arsenopyrite (FeAsS), +1% biaxial strain in the (100) plane
functional: DFT (PBEsol)
calculated Eg^dir: 0.890 eV
experiment: unstrained FeAsS (P21/c): band gap = 0.78 eV

Ba3WS6 (Fm-3m)
functional: PET-OMAD-S (machine-learned potential)
mean atomic volume: 28.3 Å³ per atom

MgZnO2 (P4/mmm), +1.5% biaxial strain in the (001) plane
functional: DFT (PBEsol)
strain-induced change in total energy: 3.486 meV/atom
half-trace of the in-plane stress tensor (compression negative): 3.978 GPa

ordered Hf0.25Zr0.75O2 (I-42m), +0.75% biaxial strain in the (110) plane
functional: DFT (PBEsol)
unit-cell parameter a: 5.067 Å
lattice parameter c: 10.43 Å
density: 7.197 g/cc
average nearest-neighbor distance: 2.065 Å
shortest Zr–neighbor distance in the first coordination shell: 2.064 Å
maximum first-shell bond length around zirconium: 2.080 Å

Be2ZnH6 (C222)
functional: PET-MAD-S 1.6 (machine-learned potential)
mean atomic volume: 10.3 Å³ per atom

SnO2 (P6222)
functional: DFT (PBE)
electron effective mass m*: 0.36 m_0
experiment: SnO2 (rutile, P42/mnm): electron mass = 0.24 m_e

NbV2W3 (Cmmm)
functional: SevenNet-l3i5 (machine-learned potential)
mean atomic volume: 15.6 Å³ per atom

InBAs2 (R3m)
functional: DFT-LDA
mean density of states in a window of roughly ±0.2 eV centred on EF: 0.125 states/eV per atom

BiTaO4 (I41/a)
functional: WC
electron effective mass m*: 1.15 m_0

wurtzite GaN (P63mc)
functional: PET-OMat-S (machine-learned potential)
C44: 103.1 GPa
Poisson's ratio (Voigt–Reuss–Hill average): 0.221
calculated Vickers hardness (empirical relation): 17.70 GPa
polycrystalline P-wave velocity: 7.444 km/s
polycrystalline transverse sound velocity: 4.453 km/s
θD from elastic constants: 645.2 K
experiment: C44 = 105 GPa (wurtzite, single crystal, bulk), Poisson's ratio = 0.183 (298 K), Knoop hardness = 10.8 GPa (wurtzite, 300 K), longitudinal speed of sound = 7.799 km/s (single crystal, average of measured single-crystal elastic constants), transverse speed of sound = 4.44 km/s (from the single-crystal elastic constants), Debye temperature = 600 K (298 K)

ordered Cd0.5Zn0.5S (P3m1), -2.4% biaxial strain in the (0001) plane
functional: PET-OMat-S+D3(BJ) (machine-learned potential)
mean atomic volume: 21.5 Å³ per atom

Janus SnSSe
functional: PBE+D3(BJ)
calculated Eg^dir: 1.242 eV

Au4InSn (C2), +1.6% biaxial strain in the (001) plane
functional: DFT (PBEsol)
maximum first-shell bond length around gold: 3.429 Å
(001) out-of-plane strain: -3.211 %

SrYIr4C4 (F222)
functional: DFT (PBE)
mean density of states in a window of roughly ±0.2 eV centred on EF: 0.436 states/eV per atom

Na4AgF3Br2 (Immm)
functional: PET-MAD-S 1.6+D3(BJ) (machine-learned potential)
remark: without LO-TO splitting
ω_max(Γ): 304 1/cm

Chevrel-phase Mo6TlSe8
functional: r2SCAN meta-GGA
mean atomic volume: 22.3 Å³ per atom